Task: estimate the r2SCAN result for Dy2HfMgO6 [P2_1/c].
Answer: volume 12.0 Å³ per atom

Q: What does HSE06 give for double perovskite Ca2MgO6Te?
A: The formation energy is -2.37 eV per atom.

Task: estimate the r2SCAN+rVV10 result for Bi7LaS12 [P2_1/m].
Answer: mean surface energy of the equilibrium shape 0.46 J/m², share of the equilibrium shape on its main form of face 34 %, flatness of the equilibrium shape 1.48, elongation of the equilibrium shape 1.18, sphericity of the equilibrium shape 0.88 and formation energy of a 5 nm particle -0.608 eV per atom

Q: What does r2SCAN+rVV10 give for Ge2HfSbTeZr [P4/nmm]?
A: The density is 8.74 g/cm³, the cohesive energy is 5.08 eV/atom and the states at Fermi level is 0.214 per eV per atom.

Task: estimate the r2SCAN result for Mg3N12Sc10 [R3].
Answer: shear modulus 129 GPa and Young's modulus 310 GPa

Q: What does r2SCAN+rVV10 give for TiS2 [P63/mmc]?
A: The volume is 19.1 Å³ per atom.
Experiment gives TiS2 (C2/m) a volume of 39.12 Å³/atom (diffraction).

Q: What does r2SCAN+U give for Bi7LiNi3O24Se [P2]?
A: The density is 7.96 g/cm³ and the energy above competing phases is 87 meV/atom.

Task: estimate the r2SCAN result for HfNiGe [F-43m].
Answer: electronic permittivity by r2SCAN 17.49